First-principles data

orthorhombic ruthenium diboride / HSE06 / calculated bandgap energy 0.00 eV [observed: band gap 0 eV (orthorhombic layered, puckered boron honeycomb, metallic, no gap)]
cadmium silicon phosphide (CdSiP2) (I-42d) / HSE06 / calculated bandgap energy 2.04 eV [observed: band gap 2.2 eV (chalcopyrite, 0 K)]